Calculated properties

We ran r2SCAN meta-GGA on As4 Be2 Si1 Sn1 [I4̄] and found that its bulk modulus is 75 GPa.
We ran r2SCAN meta-GGA on Mg3 O8 Ta2 [I4₁/a] and found that its bulk modulus is 119 GPa.
When F6 Fe1 Tl1 [R3̄] is calculated with r2SCAN meta-GGA, the bulk modulus is 24 GPa.
Measurements on TbFeO3 (orthorhombic perovskite, Pnma) find a bulk modulus of 181 GPa (powder, synchrotron XRD in diamond anvil cell). When TbFeO3 [R-3] is calculated with r2SCAN+U, the bulk modulus is 172 GPa.
When Ca3 Li1 O6 Os1 [R3̄c] is calculated with r2SCAN meta-GGA, the bulk modulus is 112 GPa.
When Ta1 V3 [Fm3̄m] is calculated with DFT (PBEsol), the bulk modulus is 196 GPa.
When Pd3Sn2Sb [Cmcm] is calculated with r2SCAN+rVV10, the bulk modulus is 124 GPa.
We ran r2SCAN+rVV10 on ordered GeSe₀.₂₅S₀.₇₅ [P1̄] and found that its bulk modulus is 30 GPa.
When Ni1 Si2 Sm3 [Pnma] is calculated with r2SCAN meta-GGA, the bulk modulus is 75 GPa.
Experiment gives Zn2GeO4 (R-3) a bulk modulus of 117.8 GPa (powder, 295 K, synchrotron X-ray diffraction in a diamond anvil cell). We ran r2SCAN meta-GGA on rhombohedral Zn₂GeO₄ and found that its bulk modulus is 122 GPa.
When Fe11 O12 [P1̄] is calculated with r2SCAN+U, the bulk modulus is 172 GPa.
When LuBiO3 [R3c] is calculated with r2SCAN+rVV10, the bulk modulus is 83 GPa.
We ran r2SCAN meta-GGA on Al3 C3 Lu1 [Pbca] and found that its bulk modulus is 173 GPa.
In the lab, LaSe (Fm-3m) shows a bulk modulus of 74 GPa (powder, synchrotron X-ray diffraction in a diamond anvil cell). When rock-salt LaSe [Fm3̄m] is calculated with DFT (PBEsol), the bulk modulus is 78 GPa.
We ran r2SCAN meta-GGA on Cu1 Hg2 In1 S4 [I4̄2m] and found that its bulk modulus is 65 GPa.
When KTbGeS4 [P21] is calculated with r2SCAN meta-GGA, the bulk modulus is 26 GPa.